We ran DD-r²SCANH on Mg2SiO4 (space group Cmc21) and found that its calculated band-gap energy is 8.78 eV. When Mg2SiO4 (forsterite, Pnma) is measured, the band gap is 8.7 eV (300 K, normal-incidence specular reflectance).

When HfCu3 (space group Pmmn) is calculated with r²SCAN, quasi-harmonic to first order, the r²SCAN orientation-averaged coefficient of linear thermal expansion at 300 K is 12.3 ppm/K, the r²SCAN mean coefficient of linear thermal expansion (CLTE) between 300 and 1000 K is 12.7 ppm/K, the average Grüneisen parameter at 300 K (r2SCAN) is 1.93 and the isochoric temperature derivative of pressure at 300 K from r2SCAN is 5.56 MPa/K.

We ran r²SCAN+rVV10 on the (0001) face of HfGeSe3 (space group R3m) and found that its γ_surf is 0.16 J/m2.

We ran r2SCAN on SrNdGaGeO6 (space group P-1) (remark: 4f moments left out) and found that its magnetic moment is 0.00 μB per atom.

When HfTa5N3 (space group Cm) is calculated with r2SCAN, the magnetic moment is 0.00 μB per atom.

When Li2PtAl3O6 (space group P63/mmc) is calculated with r2SCAN, the shear modulus is 116 GPa and the Young's modulus of elasticity is 285 GPa.

We ran r2SCAN on the (30-1) face of Ni5Si3 (space group C2/c) (spin-restricted) and found that its work function is 5.07 eV.

When Ca3MgGeN4 (space group Pnna) is calculated with r2SCAN, the magnetic moment is 0.00 μB per atom.

When CsHgBr3 (space group Pm-3m) is calculated with HSE06, the calculated band-gap energy is 0.00 eV. Experimentally, CsHgBr3 (trigonal noncentrosymmetric, P32) has a band gap of 3.0 eV (powder, UV-vis diffuse reflectance).

When Rb2Te2 (space group Pbam) is calculated with r²SCAN+rVV10, the atomic volume is 38.8 A^3/atom.

We ran HSEsol on TiPtSi (space group F-43m) and found that its calculated band-gap energy is 1.68 eV.

We ran Boltzmann equation in r²SCAN+U on Rb2MgMnF6 (space group Fm-3m) (temperature: 300) (remark: without scattering by spins) and found that its κ_l,avg at T = 300 K from r²SCAN+U is 3.30 W m⁻¹ K⁻¹, its lowest directional κ_L at 300 K (r2SCAN+U, phonon BTE) is 3.34 W m⁻¹ K⁻¹ and its lattice thermal conductivity anisotropy κ_max/κ_min at 300 K (r2SCAN+U, BTE) is 1.00.

We ran r2SCAN on Cu3Si2 (space group R-3m) and found that its D_calc is 6.72 g/cc, its energy relative to competing phases is 184 meV/atom, its cohesive energy E_c is 4.08 eV/atom and its Fermi-level density of states is 0.26 per eV per atom.

We ran DD-r²SCANH with spin-orbit coupling on Cs2NaP3O9 (space group R3) and found that its calculated band-gap energy is 9.55 eV.

We ran r2SCAN on Nd2PdPtO5 (space group P41) (remark: 4f moments left out) and found that its magnetic moment is 0.00 μB per atom.

When K2(NO3)(N3) (space group Pmc21) is calculated with HSE06, the calculated band-gap energy is 3.31 eV.

When Cs2SrSiS4 (space group I-42m) is calculated with r2SCAN, the atomic volume is 31.4 A^3/atom.

We ran a learned potential, harmonic, on a structure that the potential relaxed and DFT didn't on Li6Mg3CrGe2O12 (space group P1) and found that its wavenumber of the lowest-lying q = 0 optical phonon computed with an ML potential (negative for an unstable mode) is 106 cm-1, its highest Γ-point phonon frequency without LO-TO splitting (machine-learning potential) is 819 cm-1, its MLIP-predicted frequency of the softest cell-doubling mode (negative for an unstable mode) is 56 cm-1, its frequency of the most unstable phonon mode with a machine-learned interatomic potential (negative, or 0 if all modes are stable) is 0 cm-1, its highest phonon wavenumber calculated with a machine-learning force field is 841 cm-1 and its average phonon frequency from a machine-learning interatomic potential is 423 cm-1.

When ZrSnF6 (space group R-3) is calculated with r²SCAN+rVV10, the magnetic moment is 0.00 μB per atom.

We ran Meep, on r²SCAN+rVV10 with the gap of HSE06 on Zn3Ru8Te19 (space group Cmc21) and found that its extinction ratio of the wire grid at 365 nm is 52.5 dB and its pass-axis transmittance of the wire grid at 365 nm is 56 %.

When W8Mo3Te6S16 (space group P321) is calculated with r²SCAN with independent particles and HSE06's gap, where absorption reaches 1 per μm, the photon energy at which the absorption coefficient reaches 1 μm⁻¹ is 1.38 eV.

We ran r²SCAN+D4 on SbTe (space group R-3m) and found that its atomic volume is 31.7 A^3/atom.

When BaZn2N2 (space group I41/amd) (temperature: 600, bands: hse06, carriers: holes, doping: 19) is calculated with AMSET without the carriers' screening of phonons (r²SCAN's bands fitted to HSE06's, with spin-orbit coupling), the AMSET-calculated hole mobility μ_h at 600 K is 5 cm2/V·s, the AMSET-calculated p-type mobility at 600 K along the axis with the second-highest mobility is 7 cm2/V·s, the fraction of hole scattering due to polar phonons in the pure crystal at 600 K is 99 %, the Fröhlich scattering rate for holes in the pristine material at 600 K is 391.3 per ps, the μ_h (p = 10¹⁹ cm⁻³, 600 K, AMSET) is 5 cm2/V·s and the AMSET electrical conductivity at 600 K for a hole concentration of 10¹⁹ cm⁻³ is 8 S/cm.

We ran r²SCAN+rVV10 on HgIn4S6 (space group C2/m) and found that its D_calc is 5.87 g/cc, its energy relative to competing phases is 105 meV/atom, its cohesive energy E_c is 3.31 eV/atom and its Fermi-level density of states is 0.18 per eV per atom.

We ran HSE06 on CaSiAs2 (space group I-42d) and found that its calculated band-gap energy is 1.55 eV.

When B2S3 (space group Imm2) is calculated with a fit to the RPA's screening (on r²SCAN's bands), the range-separation parameter is 1.38 Å⁻¹.

When antiperovskite Sr3SbN (space group Pm-3m) (temperature: 300) is calculated with Boltzmann equation in the hybrid HSE06, the HSE06-BTE ⟨κ_l⟩ at 300 K is 2.77 W m⁻¹ K⁻¹, the κ_L along the lowest-κ direction at 300 K (HSE06, BTE) is 2.77 W m⁻¹ K⁻¹, the ratio of maximum to minimum directional lattice thermal conductivity at 300 K from the Boltzmann transport equation with HSE06 is 1.00 and the average fractional linewidth Γ/ω at T = 300 K from the HSE06 phonon BTE is 3.69 %.

We ran r2SCAN on the (331) face of NiCuAl2 (space group Fm-3m) (spin-restricted) and found that its work function is 4.58 eV.

We ran HSE06 on ZnGaON (space group P3m1) and found that its atomic volume is 11.6 A^3/atom.

When C15 MgZn2 (space group Fd-3m) is calculated with r2SCAN, the average vacancy-set energy is 0.58 eV.

When the (211) face of Sr4Ga8Ge15 (space group I-42m) is calculated with r²SCAN+rVV10 (remark: may be polar), the γ_surf is 1.05 J/m2.

When AgAlGe2P4 (space group I-4) is calculated with HSE06+D3, the magnetic moment is 0.00 μB per atom.